Calculated properties

With r²SCAN, we obtain for Ga₂Tl₂SeTe₃ (Fmm2) (remark: doubtful: it includes the strain energy of another functional's geometry) a heat of formation of -0.49 eV atom⁻¹.
With PBEsol+D3, we obtain for an ultrathin sheet of GaTe (uniaxial strain εyy = +2%, y in-plane and ⊥ shortest lattice vector) a hole eff. mass (directional harmonic avg.) of 0.324 m_0.
With PBEsol, we obtain for MoW₂O₉ (P4/mmm) (at p = 2 GPa) a density of electronic states g(E) within roughly 0.4 eV on either side of the Fermi level of 0.220 states/eV per atom.
Calculations on WCrSb₂ (P3̄m1) with MACE-MPA-0 (machine-learned potential) (remark: doubtful: it relaxed to a cell whose proportions differ from the given one's by over 8%) yield an atomic volume of 20.5 Å3/atom.
Calculations on Pr2Mn3Sn5 (Ibam) with PBE yield an a-axis length of 10.69 Å, a unit cell dimension b of 13.50 Å and a c of 6.379 Å.
Calculations on SnAl₂SrO₆ (Imm2) (at p = 3 GPa) with PBE yield a calculated smallest direct gap of 1.283 eV.
With r²SCAN, we obtain for ordered Sc₀.₅Ga₀.₅N (R3̄m) an atomic volume of 10.4 Å3/atom.
With PBEsol, we obtain for ZnLiPO₄ (I4̄) a heat of formation of -2.21 eV atom⁻¹.
Calculations on rocksalt GeS with PBE0 (remark: doubtful: the step to a band edge, which was taken from another method's bands, may not hold here) yield a calculated smallest direct gap of 0.445 eV. In experiments on GeS (Pnma), the smallest direct gap is 1.6 eV (single crystal, room-temperature absorption).
Calculations on Ru₉NbTaTi (P4mm) with MACE-MPA-0 (machine-learned potential) yield a heat of formation of -0.16 eV atom⁻¹.
With PBE, we obtain for HfSiC₂ (P6₃mc) (biaxial ε∥ = +1.5%, (0001) plane) (remark: without LO-TO splitting) a highest phonon wavenumber at q = 0 (without LO–TO splitting) of 792 cm⁻¹.
Calculations on SnCdO₂ (P4mm) with rVV10 yield a calculated band gap Eg of 0.71 eV.
Calculations on AlGa₂As₃ (I4̄m2) with PBE yield a minimum optical phonon frequency ω_min at the Γ point (imaginary modes negative) of 72.77 cm⁻¹.
Calculations on VTiSi₄ (F222) with r²SCAN yield an atomic volume of 13.2 Å3/atom.
Calculations on B2 AgSc with optB88-vdW yield an elastic modulus C44 of 43.54 GPa, a Poisson's ratio νH in the Hill approximation of 0.333, a longitudinal sound velocity vl (polycrystalline) of 4.465 km/s, a polycrystalline transverse sound velocity of 2.236 km/s and an elastic-constant Debye temperature TD of 274.1 K.
Calculations on SnRbCsBr₆ (F4̄3m) with PBE+D3(BJ) yield an atomic volume of 34.9 Å3/atom.
Calculations on WTi (P2₁/m) with PET-MAD-S 1.6 (machine-learned potential) yield an atomic volume of 16.2 Å3/atom.
With PET-MAD-S 1.6 (machine-learned potential), we obtain for W₄As₃Te₂Br₃ (Pm) (remark: doubtful: it includes the strain energy of another functional's geometry) a heat of formation of 0.00 eV atom⁻¹.
Calculations on Ru₂FeSrO₆ (Fm3̄m) with PET-OMat-S (machine-learned potential) (remark: without LO-TO splitting) yield a highest phonon wavenumber at q = 0 (without LO–TO splitting) of 714 cm⁻¹.
Calculations on MoZrN₂ (R3̄m) (at p = 5 GPa) with r²SCAN yield a (V − V0)/V0 of -1.629 %.
Calculations on wurtzite MgTe with r²SCAN yield an atomic volume of 33.8 Å3/atom. When MgTe (P63mc) is measured, the volume is 32.42 Å³/atom (diffraction).
With PBEsol, we obtain for orthorhombic PbBaO₃ (C2/m symmetry prior to optimization) an atomic volume of 15.7 Å3/atom. Experiment gives it a volume of 15.44 Å³/atom (diffraction).
With PBE, we obtain for ordered Sn₀.₅Ge₀.₅S (R3̄m) a D_calc of 4.746 g/cm^3, a ⟨dNN⟩ of 2.784 Å, an a-axis length of 3.976 Å, a c of 19.59 Å and an average nearest-neighbor distance at the 6-coordinate S site of 2.818 Å.
With r2SCAN+D3(BJ), we obtain for ZrNBr (Pmmn) (biaxial ε∥ = -0.8%, (001) plane) an atomic volume of 21.3 Å3/atom. In the lab, unstrained ZrNBr (Pmmn) shows a volume of 21.37 Å³/atom (diffraction).
With PET-OMat-S+D3(BJ) (machine-learned potential), we obtain for Si₆GeSn₅ (P3m1) (biaxial ε∥ = -3%, (0001) plane) an atomic volume of 24.9 Å3/atom.
Calculations on an ultrathin sheet of MoWS₂Se₂ (biaxial in-plane strain ε = +1.5%) with PBEsol yield a ⟨dNN⟩ of 2.444 Å, a thickness between the outermost atoms of 3.330 Å, a smallest first-neighbour distance of tungsten of 2.410 Å and a longest W bond length in the first coordination shell of 2.529 Å.
Calculations on half-Heusler CoTiAs (F4̄3m) (under +3% shear between [001] and [110]) with PBEsol yield an energy relative to the unstrained structure of 4.004 meV per atom and a σ_shear of 3.018 GPa.
Calculations on Ge₈S₃Se₄Te (Pm) (under +3% shear between [001] and [010]) with PBE0@PBE yield a calculated band gap Eg of 1.63 eV.
Calculations on Al₂GaN₃ (Cmc2₁) (under +1.5% shear between [010] and [100]) with PBE0@PBE yield a calculated smallest direct gap of 5.417 eV. In experiments on Al2GaN3 (alloy, P63mc), the band gap is 4.87 eV (film, optical transmittance and reflectance).
Calculations on W₂N (P3̄1m) (biaxial ε∥ = -1%, (0001) plane) with PBE yield an atomic volume of 12.4 Å3/atom.
Calculations on AlZr₆SiC₄ (P6̄m2) with PBE yield a density of electronic states g(E) within roughly 0.4 eV on either side of the Fermi level of 0.290 states/eV per atom.
Calculations on MoReS4 (P-6m2) (at 1 GPa) with PBE+D3(BJ) yield a density of electronic states g(E) within roughly 0.2 eV on either side of the Fermi level of 0.536 states/eV per atom.